PET-MAD-S 1.6 (machine-learned potential) run on Mo2Nb (space group P-3m1) finished: bulk modulus B = 164 GPa
PBEsol run on delafossite CuScO2 (space group R-3m), +1% biaxial strain in the (10-10) plane (remark: doubtful) finished: hole effective mass (harmonic mean over directions) = 0.908 m0
LDA run on ZnCdO2 (space group P-4m2) finished: V/N = 13 Å³ per atom
PET-OMat-S (machine-learned potential) run on TiSi3C4 (space group P-4m2), +2% biaxial strain in the (001) plane finished: E_strain = 9.248 meV per atom, mean in-plane stress σ_∥ (positive = tensile) = 6.403 GPa
PET-OMat-S (machine-learned potential) run on zinc-blende ZnS, -1.5% biaxial strain in the (001) plane finished: V/N = 20 Å³ per atom [experiment: unstrained ZnS (F-43m): volume = 19.84 Å³/atom (diffraction)]
GLLB-SC run on GaP (gallium phosphide), at 2 GPa finished: calculated E_g = 2.5 eV [experiment: GaP (F-43m): band gap = 2.24 eV (p-type)]
LDA run on rock-salt strontium oxide finished: calculated E_g = 3.2 eV [experiment: band gap = 6.0 eV (NaCl type, approximate)]
r2SCAN run on zinc-blende SnGe, -0.8% biaxial strain in the (001) plane finished: V/N = 28 Å³ per atom
PBEsol run on xenotime YPO4 (space group I41/amd) finished: V/N = 12 Å³ per atom [experiment: volume = 11.94 Å³/atom (diffraction)]
PBEsol run on NaCl-type scandium monosulfide, at 2 GPa finished: mean free path l_e of conduction electrons at 300 K = 3.521 nm
PBEsol run on GaSc2Cu3O6 (space group C2/m) finished: bulk modulus B = 152 GPa
PBEsol run on hcp lithium (space group P6_3/mmc), -1.5% uniaxial strain along [0001] finished: calculated E_g = 0.0 eV [experiment: unstrained Li (phase not stated): band gap = 0 eV (a metal, no gap)]